Calculated properties

With r²SCAN+rVV10, we obtain for CsBa3O(N3)2F3 (C2/m) a V/N of 19.4 Å³ per atom.

Calculations on Au6Cd12Hg2Pd5Rh2 (C2/m) with r2SCAN meta-GGA yield a V/N of 17.9 Å³ per atom.

With r2SCAN meta-GGA, we obtain for O9ScV3 (C2/c) a V/N of 16.4 Å³ per atom.

Calculations on AlSi3PSe6 (R3m) with r²SCAN+rVV10 yield a V/N of 26.1 Å³ per atom.

Calculations on In2Ga13RhO24 (P1) with r²SCANh yield a V/N of 10.7 Å³ per atom.

With r2SCAN meta-GGA, we obtain for Bi2PbS4 (R-3m) a V/N of 27.1 Å³ per atom. When Bi2PbS4 (Pnma) is measured, the volume is 25.19 Å³/atom (diffraction).

With r2SCAN meta-GGA, we obtain for HZn24Zr8 (P4/mmm) a V/N of 16.0 Å³ per atom.

Calculations on AlFe2W8 (I4/mmm) with r2SCAN meta-GGA yield a V/N of 15.1 Å³ per atom.

Calculations on ScWN3 (C2/c) with MS2 yield a V/N of 13.9 Å³ per atom.

With r²SCAN+rVV10, we obtain for Ca7Ge2S6 (R-3m) a V/N of 23.0 Å³ per atom.

With DFT-LDA, we obtain for C2TiZr (R-3m) a V/N of 11.1 Å³ per atom.

With HSE06 hybrid DFT, we obtain for AlBeF7Mg (P21/c) a V/N of 15.8 Å³ per atom.

With r²SCAN+rVV10, we obtain for AlAs4SiTe3 (P-3) a V/N of 28.9 Å³ per atom.

Calculations on MoO3 (Pbcn) with HSEsol yield a V/N of 13.4 Å³ per atom. Experimentally, MoO3 (Pnma) has a volume of 12.69 Å³/atom (diffraction).

Calculations on MoNaO3 (Pm-3m) with r²SCAN+rVV10 yield a V/N of 11.5 Å³ per atom.

Calculations on CuF48Sn7Ti8 (P4/m) with r2SCAN meta-GGA yield a V/N of 17.7 Å³ per atom.

With r²SCAN+rVV10, we obtain for Mo8ReS15 (Cm) a V/N of 17.6 Å³ per atom.

Calculations on RbAgRh2S4 (P-3m1) with HSE06 hybrid DFT yield a V/N of 20.2 Å³ per atom.

Calculations on Ni9Zn11 (P4/m) with r2SCAN meta-GGA yield a V/N of 11.8 Å³ per atom.

Calculations on CdZn2BeTe4 (Pmn21) with r²SCAN+rVV10 yield a V/N of 28.0 Å³ per atom.

Calculations on Ca2F6Sr (P-6) with r²SCAN+rVV10 yield a V/N of 12.7 Å³ per atom.

With r²SCAN+rVV10, we obtain for Sc6S7 (P-3) a V/N of 18.9 Å³ per atom.

Calculations on Ge3Y4 (I-43d) with r2SCAN meta-GGA yield a V/N of 24.7 Å³ per atom.

Calculations on Ge16O47SeTi8 (P1) with HSE06 hybrid DFT yield a V/N of 13.1 Å³ per atom.

Calculations on S8Se2Si5 (Ibam) with r²SCAN+rVV10 yield a V/N of 25.0 Å³ per atom.

With r2SCAN meta-GGA, we obtain for Ru3Si4 (I4122) a V/N of 14.6 Å³ per atom.

Calculations on cristobalite-type AsBO4 with r2SCAN meta-GGA yield a V/N of 11.4 Å³ per atom. In the lab, AsBO4 (I-4) shows a volume of 11.26 Å³/atom (diffraction).

With r²SCAN+D4, we obtain for BiCu2S2SbSe2 (Pmn21) a V/N of 22.6 Å³ per atom.

With r²SCAN+rVV10, we obtain for F4SnSr (P4/nmm) a V/N of 15.3 Å³ per atom.

Calculations on Cu49Ge6Ni2 (C2/m) with r2SCAN meta-GGA yield a V/N of 11.8 Å³ per atom.

Calculations on B8N8O6Ti3 (P-3) with r2SCAN meta-GGA yield a V/N of 10.4 Å³ per atom.

With r2SCAN meta-GGA, we obtain for CsLa2O12Th2Ti2Tl (P4mm) a V/N of 15.8 Å³ per atom.